First-principles data

Y2SiSe [R-3m], in the Sc2SiSe lattice | r2SCAN-L | average DOS within approximately ±0.2 eV of the Fermi level: 0.235 states/eV per atom | ⟨vF⟩: 4.947 10⁵ m/s
La2Co3Ge [R-3m], on the lattice of La2Rh3Ge | PET-OMat-S (machine-learned potential) | lowest zone-center optical phonon frequency (negative if imaginary): -47.17 1/cm
InAl4N5 [I-4m2] | r2SCAN | lowest zone-center optical phonon frequency (negative if imaginary): 121.4 1/cm | ⟨ε∞⟩: 4.772 | direction-averaged n(0): 2.184 | birefringence Δn (ne − no): 0.016; vs observed: Al0.8In0.2N (alloy, P63mc): electronic permittivity 4.8 (film, along c, 300 K, spectroscopic ellipsometry), size of the birefringence 0.068 (film, at 413 nm, optically positive, spectroscopic ellipsometry)
Hf2ZrAl [P4/mmm] | MACE-MPA-0 (machine-learned potential) | lowest zone-center optical phonon frequency (negative if imaginary): 99.59 1/cm
CrNi5 [F-43m] | r2SCAN (remark: not the ground state) | average DOS within approximately ±0.2 eV of the Fermi level: 1.280 states/eV per atom | spin polarization near the Fermi level: -37.02 % | highest spin moment of any atom: 3.351 Bohr magnetons
In3N2 [C2/m] | LDA | calculated band gap Eg: 0.00 eV
Ta2V3Co [R-3m] | HSE06 | average DOS within approximately ±0.2 eV of the Fermi level: 0.817 states/eV per atom | G_VRH: 82.47 GPa | E_Hill: 221.6 GPa | elastic modulus C11: 336.4 GPa | elastic modulus C12: 181.6 GPa | elastic modulus C13: 172.2 GPa
CsRbAu2O4 [Amm2], at 3 GPa | r2SCAN | calculated direct band gap: 2.231 eV
Fr2Tl2I3Br [Pm] | PBEsol | ⟨ε∞⟩: 4.024 | direction-averaged n(0): 2.006
BaLu2O4 [Fd-3m] | WC | calculated band gap Eg: 2.76 eV
Mg2SnSiP4 [I-4] | rVV10 | Debye temperature ΘD from the average sound velocity: 382.2 K
Ta4SiCN2 [Pmm2] | PBEsol | electrical resistivity at 300 K: 65.2 μΩ cm
FeB [P-6m2] | PBEsol | average DOS within approximately ±0.2 eV of the Fermi level: 0.440 states/eV per atom | ⟨vF⟩: 3.624 10⁵ m/s
Zn2CdSe3 [I212121] | LDA (remark: doubtful: it includes the strain energy of another functional's geometry) | mixing energy relative to ZnSe and CdSe in the P6222 structure: 13.17 meV atom⁻¹
Cu2Au2Ag [C2/c], +0.75% biaxial strain in the (001) plane | PBEsol | volume: 14.9 Å3/atom
Mg2Zn2STe3 [Pmm2] | HSE06 | E_form: -0.89 eV atom⁻¹
Ir2Rh2Cu [Cm] | r2SCAN+D3(BJ) | volume: 13.4 Å3/atom
WV2S6 [R-3] | HSEsol | calculated band gap Eg: 0.00 eV
BaMn2PbGe [Cmcm] | r2SCAN (remark: not the ground state) | volume: 25.9 Å3/atom
ZrTiHfN3 [Imm2] | HSE06 | average DOS within approximately ±0.2 eV of the Fermi level: 0.313 states/eV per atom
Cs4RbCuO2S [P4/mmm] | MACE-MPA-0 (machine-learned potential) | E_form: -1.04 eV atom⁻¹
InAl2N3 [I-4m2] | r2SCAN | cell length a: 3.227 Å | unit-cell edge length c: 13.78 Å | D_calc: 4.878 g cm⁻³ | mean nearest-neighbour distance: 1.945 Å | shortest Al–neighbor distance in the first coordination shell: 1.905 Å | longest Al bond length in the first coordination shell: 1.917 Å
La2Zn2GeSn [P-6m2] | MS2 (remark: doubtful: it includes the strain energy of another functional's geometry) | E_form: -0.70 eV atom⁻¹
PdCd [Pmma], in the PdAg lattice | rSCAN | average DOS within approximately ±0.4 eV of the Fermi level: 0.267 states/eV per atom